First-principles data

C1 Ni1 O3 (space group No. 167); LDA+U (remark: not the ground state); hole effective mass (harmonic mean over directions): 1.586 m_e; largest local magnetic moment (spin contribution): 1.729 μB [experimental value: ordered moment = 1.9 μB (for Ni, at 4.5 K, by neutron diffraction, on a powder)]